Calculated properties

KTe (space group #189); PET-OMat-S (machine-learned potential); average volume per atom 44.2 A^3/atom [experiment: volume = 43.66 Å³/atom (diffraction)]
C (space group Fd-3m); optB86b-vdW; average volume per atom 5.7 A^3/atom [experiment: volume = 5.67 Å³/atom (313 K, diffraction)]
Si6C (space group R3m), -1.5% uniaxial strain along [11-20]; Tersoff (force field); average volume per atom 16.7 A^3/atom
LaCuOS (space group P4/nmm); PET-OMAD-S+D3(BJ) (machine-learned potential); average volume per atom 15.6 A^3/atom [experiment: volume = 17.00 Å³/atom (diffraction)]
TaNbO5 (space group #10); PBEsol; average volume per atom 17.2 A^3/atom
ordered In0.25Ga0.25Al0.5Sb0.25As0.75 (space group #6), under 1 GPa; PBEsol; average volume per atom 25.2 A^3/atom
HfNiSi4 (space group #13), under 3 GPa; PBEsol; average volume per atom 14.2 A^3/atom
RuFe2Pd (space group #123); PBE (remark: not the ground state); average volume per atom 13.7 A^3/atom
WC-type NbN (space group P-6m2), -0.5% biaxial strain in the (0001) plane; r2SCAN; average volume per atom 10.8 A^3/atom [experiment: unstrained NbN (P-6m2): volume = 10.44 Å³/atom (diffraction)]
ReMoO6 (space group P4/mmm); PET-MAD-S 1.6 (machine-learned potential); average volume per atom 13.4 A^3/atom
In2SbAlAs4 (space group #156); PET-OMat-S (machine-learned potential); average volume per atom 29.2 A^3/atom
Ti3GeS4O (space group #187); CHGNet 0.3.0 (machine-learned potential); average volume per atom 17.5 A^3/atom
MgCoO2 (space group #8); PBE (remark: not the ground state); average volume per atom 12.1 A^3/atom
Pb2NbTiO6 (space group P4/mmm), +2% uniaxial strain along [110]; MACE-MPA-0 (machine-learned potential); average volume per atom 13.4 A^3/atom
ordered Sn0.125Si0.875 (space group #156); PET-OMat-S (machine-learned potential); average volume per atom 22.1 A^3/atom
AgCoO2 (space group P63mc); PBE; average volume per atom 11.0 A^3/atom
Zn3Ge3P4F4 (space group Imm2); SevenNet-l3i5 (machine-learned potential); average volume per atom 18.3 A^3/atom
ordered In0.5Al0.5P (space group #216); PBEsol; average volume per atom 22.8 A^3/atom
cubic InN, under biaxial strain of +3% in the (111) plane; WC; average volume per atom 16.5 A^3/atom [experiment: unstrained InN (P63mc): volume = 15.39 Å³/atom (diffraction)]
NaLiS2 (space group P63/mmc), -3% biaxial strain in the (0001) plane; PET-OMAD-S (machine-learned potential); average volume per atom 18.2 A^3/atom
ordered InSe0.5S0.5 (space group #6), under biaxial strain of +2.4% in the (001) plane; PBE+D3(BJ); average volume per atom 28.5 A^3/atom
PbSrTi2O6 (space group P4mm); PBEsol; average volume per atom 12.0 A^3/atom
In2Fe2CSe (space group #99), under biaxial strain of -1.6% in the (001) plane; PBEsol; average volume per atom 17.0 A^3/atom
MgI2 (space group R-3m), -0.8% biaxial strain in the (0001) plane; SevenNet-l3i5+D3(BJ) (machine-learned potential); average volume per atom 33.5 A^3/atom [experiment: unstrained MgI2 (P-3m1): volume = 34.18 Å³/atom (150 K, diffraction)]
Cr2SbTe (space group #187); r²SCAN+rVV10; average volume per atom 22.0 A^3/atom
ZrTi2MoSi8 (space group C222); PBE; average volume per atom 14.6 A^3/atom
W2Mo3 (space group C2/m), +1.5% uniaxial strain along [100]; r2SCAN; average volume per atom 15.9 A^3/atom
Ti2MnOs (space group #225), under 6 GPa; SevenNet-0 (machine-learned potential); average volume per atom 13.7 A^3/atom
MgZnSiO4 (space group #74); PBEsol; average volume per atom 9.6 A^3/atom
CGeSi4 (space group #44), uniaxial [100] strain of -1.5%; SevenNet-l3i5 (machine-learned potential) (remark: doubtful: it relaxed to a cell whose proportions differ from the given one's by over 8%); average volume per atom 17.1 A^3/atom
WMoAgAl5 (space group #123); r2SCAN; average volume per atom 15.3 A^3/atom
CoNi3GeSi3 (space group #6), under 3 GPa; GFN1-xTB (tight binding) (remark: doubtful: it relaxed to a cell whose proportions differ from the given one's by over 8%); average volume per atom 12.9 A^3/atom